Calculated properties

We ran r²SCAN on Ti4P3S (P-3m1) and found that its shear modulus μ is 99.6 GPa and its elastic modulus (E) is 243 GPa.
When In2TaW3O12 (Pn-3m) is calculated with r²SCAN+rVV10, the shear modulus μ is 107 GPa and the elastic modulus (E) is 280 GPa.
When Co2Ga3 (P-3m1) is calculated with r²SCAN, the shear modulus μ is 76 GPa and the elastic modulus (E) is 193 GPa.
When Ca4Ti5N9 (C2/m) is calculated with r²SCAN, the shear modulus μ is 114 GPa and the elastic modulus (E) is 271 GPa.
When Rb2ZnAlAs2Br (P3m1) is calculated with r²SCAN, the shear modulus μ is 20 GPa and the elastic modulus (E) is 49 GPa.
We ran r²SCAN on Mo3RuAl5B3 (Cmcm) and found that its shear modulus μ is 147 GPa and its elastic modulus (E) is 358 GPa.
When Rb2KAg9Au6 (P6/mmm) is calculated with r²SCAN, the shear modulus μ is 27 GPa and the elastic modulus (E) is 72 GPa.
When AgCd3 (I4/mmm) is calculated with r²SCAN, the shear modulus μ is 9 GPa and the elastic modulus (E) is 26 GPa.
As measured, EuTiO3 (Pm-3m) has a Young's modulus of 280 GPa (from the resonant ultrasound elastic moduli of Li et al.). When perovskite EuTiO3 (Pm-3m) is calculated with r²SCAN, the shear modulus μ is 114 GPa and the elastic modulus (E) is 286 GPa.
When NiSiO3 (C2/c) is calculated with r²SCAN+U, the shear modulus μ is 61 GPa and the elastic modulus (E) is 157 GPa.
When Sb3AsO6 (R-3m) is calculated with r²SCAN+rVV10, the shear modulus μ is 16 GPa and the elastic modulus (E) is 39 GPa.
We ran GGA-PBEsol on NaAgZn4Sc2O8 (R-3m) and found that its shear modulus μ is 46 GPa and its elastic modulus (E) is 123 GPa.